Mg2GaPN4 (Pmn2_1) was studied in r²SCAN (remark: without LO-TO splitting), where its highest Γ-point phonon frequency equals 936 1/cm.
ErCuSe2 (P3m1) was studied in r2SCANh (remark: without LO-TO splitting), where its highest Γ-point phonon frequency equals 214 1/cm.
Within r2SCANh, CeZr6O14 (Pmm2) (remark: without LO-TO splitting) is found to have a highest Γ-point phonon frequency of 747 1/cm.
Within r²SCAN, Sc2TiO5 (Pnma) (remark: without LO-TO splitting) is found to have a highest Γ-point phonon frequency of 714 1/cm.
tricalcium magnesium disilicate (Ca3MgSi2O8) (Pmc2_1) was studied in r2SCAN+U (remark: without LO-TO splitting), where its highest Γ-point phonon frequency equals 945 1/cm.
ordered Sr0.75Ca0.25O (Pm-3m) was studied in r2SCANh (remark: without LO-TO splitting), where its highest Γ-point phonon frequency equals 353 1/cm.
Within PBE0, barium antimonate (BaSb2O6) (P-31m) (remark: without LO-TO splitting) is found to have a highest Γ-point phonon frequency of 682 1/cm.
Within r2SCAN+rVV10, GaAlO3 (Pna21) (remark: without LO-TO splitting) is found to have a highest Γ-point phonon frequency of 863 1/cm.
Within r2SCANh, NaNbO2 (P6_3/mmc) (remark: without LO-TO splitting) is found to have a highest Γ-point phonon frequency of 712 1/cm.
Ba3ZnO4 (Pnma) was studied in HSE06 (remark: without LO-TO splitting), where its highest Γ-point phonon frequency equals 531 1/cm.
Within r²SCAN, magnesium hafnate (MgHfO3) (R3c) (remark: without LO-TO splitting) is found to have a highest Γ-point phonon frequency of 762 1/cm.
Within r2SCANh, ordered Ge0.75Si0.25O2 (P3_221) (remark: without LO-TO splitting) is found to have a highest Γ-point phonon frequency of 1081 1/cm.
NiGa2O4 (Imma) was studied in r2SCAN+U (remark: without LO-TO splitting), where its highest Γ-point phonon frequency equals 727 1/cm.
Within r2SCANh, Bi6O8S (R-3) (remark: without LO-TO splitting) is found to have a highest Γ-point phonon frequency of 648 1/cm.
Within r2SCANh, ilmenite-type MgSnO3 (R-3) (remark: without LO-TO splitting) is found to have a highest Γ-point phonon frequency of 655 1/cm.
tetracalcium trialuminate (Ca4Al6O13) (I-43m) was studied in r²SCAN (remark: without LO-TO splitting), where its highest Γ-point phonon frequency equals 868 1/cm.
Within r2SCANh, CuGaSnS4 (I-4) (remark: without LO-TO splitting) is found to have a highest Γ-point phonon frequency of 361 1/cm.
Experiment gives MgSiO3 (R-3) a highest zone-centre phonon of 802 cm⁻¹ (powder, 293 K, Raman spectroscopy). akimotoite (magnesium metasilicate) (R-3) was studied in r²SCAN (remark: without LO-TO splitting), where its highest Γ-point phonon frequency equals 797 1/cm.
Within r²SCAN, DyNbO4 (I41/a) (remark: without LO-TO splitting) is found to have a highest Γ-point phonon frequency of 803 1/cm.
Within r2SCAN+U, MgFe3Cr8O16 (P-4m2) (remark: without LO-TO splitting) is found to have a highest Γ-point phonon frequency of 681 1/cm.
CuNb2O6 (Pbcn) was studied in r2SCAN+U (remark: without LO-TO splitting), where its highest Γ-point phonon frequency equals 908 1/cm.
Within r2SCAN+rVV10, Gd4Al4O11 (Pm) (remark: without LO-TO splitting) is found to have a highest Γ-point phonon frequency of 751 1/cm.
Within r2SCANh, Sm3CuGeS7 (P63) (remark: without LO-TO splitting) is found to have a highest Γ-point phonon frequency of 438 1/cm.
CrO(PO4) (P4/n) was studied in r2SCAN+rVV10 (remark: without LO-TO splitting), where its highest Γ-point phonon frequency equals 1142 1/cm.